At the r²SCAN+rVV10 level, C₆H₆S₆ [P2₁/c] shows a volume of 13.2 Å3/atom. As measured, it has a volume of 13.81 Å³/atom (293 K, diffraction). According to r²SCAN, Ir₃La₂Mn [R3̄m] has a volume of 19.1 Å3/atom. According to r²SCAN+U, Ce₂Cl₁₂Cs₅ [C2/m] has a volume of 36.3 Å3/atom. According to r²SCAN+U, CsGaI₆U [P3̄1c] has a volume of 53.8 Å3/atom. According to r²SCAN, CTiW [P2₁/c] has a volume of 12.5 Å3/atom. According to r²SCAN, RuZr₃ [Immm] has a volume of 20.1 Å3/atom. At the r²SCAN level, Ga₃Ge₆Ni₁₃ [P3₁21] shows a volume of 12.0 Å3/atom. According to r²SCAN, F₄ORb₂Te [Cmcm] has a volume of 19.2 Å3/atom. According to r²SCAN, AuPt₉Zr₂ [P4/mmm] has a volume of 16.1 Å3/atom. At the r²SCAN level, AgCaGa₂Mg [I4̄m2] shows a volume of 21.0 Å3/atom. According to r²SCAN, AsPdY [Pnma] has a volume of 19.2 Å3/atom. According to r²SCAN, MnNi₂ [Cmcm] has a volume of 11.6 Å3/atom. At the r²SCAN level, Hf3Ni3PdAs4 [Pm] shows a volume of 16.3 Å3/atom. At the r²SCAN level, Co₂InLa₂ [Immm] shows a volume of 23.1 Å3/atom. According to r²SCAN, Tb2CdGe2 [P4/mbm] has a volume of 22.4 Å3/atom. According to r²SCAN, Cu₄Pd₁₅Rh [P4/mmm] has a volume of 14.3 Å3/atom.